Computed values

- vanadium metal (space group Im-3m, No. 229), biaxially strained by -1% in the (111) plane: HSE06 volume 13.1 Å³ per atom; vs measured: unstrained V (Im-3m): volume 13.85 Å³/atom (diffraction)
- Pb7S2SeTe4 (space group R3m, No. 160): SevenNet-l3i5 (machine-learned potential) formation energy per atom -0.46 eV/atom
- ordered RbTe0.75Se0.25 (space group Pm, No. 6), biaxially strained by -1.5% in the (001) plane: r²SCAN electron effective mass m* 0.95 mₑ
- Ta4AlW5 (space group P4/mmm), -2.4% biaxial strain in the (100) plane: GGA-PBEsol volume 15.9 Å³ per atom
- VPd3 (space group Pm-3m), +1% biaxial strain in the (001) plane: rSCAN (remark: doubtful: the cells may be in different spin or electronic states, so their differences needn't come from the stated change) net spin moment 0.36 μ_B/atom
- SnTiPb2O6 (space group Fm-3m, No. 225): r²SCAN volume 12.9 Å³ per atom
- Rb4CdAs2 (space group R-3m): PET-OMAD-S+D3(BJ) (machine-learned potential) volume 38.9 Å³ per atom
- ordered In0.4Ga0.6P0.8Sb0.2 (space group Cm, No. 8): PET-MAD-S 1.6 (machine-learned potential) volume 23.8 Å³ per atom
- Rh2ScLaTe2 (space group P-4m2, No. 115): r²SCAN volume 23.2 Å³ per atom
- SrNi2O6 (space group P-31m): r²SCAN Hill-averaged shear modulus GH 38.26 GPa, E_Hill 103.2 GPa, elastic tensor component C11 188.4 GPa, elastic tensor component C12 108.0 GPa, elastic tensor component C13 77.82 GPa, elastic tensor component C33 141.3 GPa
- nickelous oxide, ultrathin sheet: GGA-PBEsol mean nearest-neighbour (NN) spacing 1.887 Å, out-of-plane distance between the outermost atoms 0.028 Å, a-axis lattice constant 3.774 Å, average Ni-site bond length (4 nearest neighbors) 1.887 Å
- plumbous oxide (space group Fm-3m, No. 225): LDA Hill-averaged shear modulus GH 37.77 GPa, E_Hill 101.5 GPa, elastic tensor component C11 196.0 GPa, elastic tensor component C12 63.96 GPa, elastic tensor component C44 25.52 GPa, Poisson's ratio νH in the Hill approximation 0.343
- CdErCsSe3 (space group Cmcm, No. 63): PET-OMat-S (machine-learned potential) (remark: without LO-TO splitting) top zone-centre optical mode 202 cm^-1
- Zr4Sn4CN (space group C2/m, No. 12): PET-OMat-S (machine-learned potential) volume 19.7 Å³ per atom
- calcium magnesium dioxide (space group Pmmn, No. 59): HSEsol calculated band gap Eg 5.81 eV
- WAl4 (space group I4/m): GGA-PBEsol electronic density of states near the Fermi level (within about 0.2 eV) 0.509 states/eV per atom
- IBrCl2 (space group P-1, No. 2): HSE06+D3(BJ) electron effective mass m* 0.55 mₑ
- ordered RbAlSe1.5S0.5 (space group Pm, No. 6): mBEEF lowest photon energy hν with α ≥ 10 μm⁻¹ 4.579 eV, reflectance R at λ = 589 nm 10.63 %, optical constant n at 589 nm 1.968, extinction coefficient at 589 nm 0.000, optical constant n at 193 nm 2.600, extinction coefficient at 193 nm 1.156
- ordered PbHgS1.5Te0.5 (space group Pmmm, No. 47): SevenNet-l3i5 (machine-learned potential) volume 26.6 Å³ per atom
- C14H4S12 (space group P-1): DD-r2SCANH calculated min. direct gap 2.722 eV
- Al5Ir2Nb (space group I4/mmm, No. 139): SCAN+rVV10 volume 14.6 Å³ per atom
- Al2GaBAs4 (space group Imm2, No. 44): GGA-PBEsol formation energy per atom 0.14 eV/atom
- MgIr2Pb2 (space group Pmmn): GGA-PBEsol lowest zone-center optical phonon frequency (negative if imaginary) 48.73 cm^-1
- rocksalt magnesium monosulfide (space group Fm-3m, No. 225): DD-r2SCANH calculated min. direct gap 5.822 eV
- SnKAs (space group P63mc, No. 186), +2% biaxial (10-10) strain at constant perpendicular cell length: HSE06@PBE calculated min. direct gap 0.565 eV
- AlB2N3 (space group Cm), at 1.5 GPa: GLLB-SC (remark: doubtful) reciprocal of the direction-averaged inverse hole effective mass 1.103 mₑ
- NaCoBa2N (space group P4/mmm, No. 123): r²SCAN density ρ 4.884 g/cm^3, mean nearest-neighbour (NN) spacing 2.595 Å, a-axis lattice constant 5.947 Å, lattice constant c 3.562 Å, average Na-site bond length (10 nearest neighbors) 3.485 Å
- L12 Pt3Ti (space group Pm-3m, No. 221): optB88-vdW volume 15.4 Å³ per atom; vs measured: volume 14.80 Å³/atom (diffraction)
- PrMo2Si2C (space group P4/mmm), -2.25% biaxial strain in the (001) plane: GGA-PBEsol electronic density of states near the Fermi level (within about 0.2 eV) 0.529 states/eV per atom, E(ε) − E(0) 23.90 meV atom⁻¹, mean in-plane stress σ∥ (positive = tensile) -10.98 GPa
- CuAu3 (space group Pmmn, No. 59): GGA-PBEsol formation energy per atom -0.01 eV/atom; vs measured: CuAu3 (phase not stated): formation enthalpy -16.1 kJ/mol (298 K)
- Hf2CSe (space group P63/mmc), +1.6% biaxial strain in the (0001) plane: SCAN calculated band gap Eg 0.00 eV
- VWTe4 (space group Cm, No. 8): r2SCAN+rVV10 a-axis lattice constant 14.29 Å, b 3.495 Å, lattice constant c 6.367 Å, density ρ 8.277 g/cm^3, mean nearest-neighbour (NN) spacing 2.700 Å, interaxial angle β in the conventional cell 109.9 degrees